rev-vdW-DF2 predicts that NiO$_{8}$Cl$_{2}$ in R-3 has a volume per atom of 12.6 Å3/atom.
PET-OMat-S (machine-learned potential) gives the titanium tantalum silicide TiTaSi$_{4}$ in Amm2 a volume per atom of 14.7 Å3/atom.
r2SCAN meta-GGA gives ReO3 in R-3m a volume per atom of 13.3 Å3/atom. When ReO3 (Pm-3m) is measured, the volume is 13.02 Å³/atom (diffraction).
PBE+D3(BJ) predicts that the hafnium tin selenide HfSnSe$_{4}$ in P2/m has a volume per atom of 25.2 Å3/atom.